Calculated properties

Crystal & Symmetry & Case & Theory & Result \\
\hline
Cs$_2$AuTi$_9$N$_{12}$ & P$\bar{1}$ & - & r²SCAN & weighted surface energy of the Wulff shape 0.53 J/m2; dominant facet family's share of the equilibrium crystal shape (ECS) area 68 %; Wulff shape flatness 4.01; elongation of the Wulff polyhedron 1; sphericity Ψ of the equilibrium particle shape 0.65; ΔE$_f$ (5 nm particle) -1.390 eV atom⁻¹ \\
(100)-oriented NaCl-type calcium monoselenide surface & - & - & r²SCAN & ionization energy 5.0 eV \\
Ba$_2$CaH$_6$ & Fm$\bar{3}$m & - & r²SCAN & magnetic moment per atom 0.0 μB/atom \\
KBiO3 & R-3c & no spin & r2SCAN+rVV10 & ΔH$_f$ -1.3 eV atom⁻¹ \\
Nb$_5$Ge$_4$ & P6$_3$/mcm & - & r²SCAN & G-modulus 81 GPa; Young's modulus E 211 GPa \\
(0001)-oriented V$_2$Pt$_2$C surface & P$\bar{3}$m1 & - & r²SCAN & surface formation energy 1.2 J/m2 \\
defect pyrochlore thallium metaniobate & - & - & GGA-PBEsol & magnetic moment per atom 0.0 μB/atom \\
MoBe2 & P63/mmc & (10-11) surface & r²SCAN & surface formation energy 3.2 J/m2 \\
indium sesquiselenide & Fddd & - & r2SCAN+rVV10 & G-modulus 26 GPa; Young's modulus E 65 GPa \\
NaBa$_4$SiS$_4$ & I$\bar{4}$ & - & r2SCANh & ΔH$_f$ -1.9 eV atom⁻¹ \\
(20$\bar{2}$1)-oriented Li$_{11}$N$_4$H surface & P6$_3$mc & - & r²SCAN & surface formation energy 0.7 J/m2 \\
SrAlSiN$_3$ & Cc & - & an estimate of Ce³⁺'s light (PBEsol ΔSCF and a learned potential's force constants) & predicted Stokes shift ΔS of the Ce³⁺ activator 0.42 eV; estimated FWHM of each of the two Ce³⁺ emission bands at 300 K 258 meV \\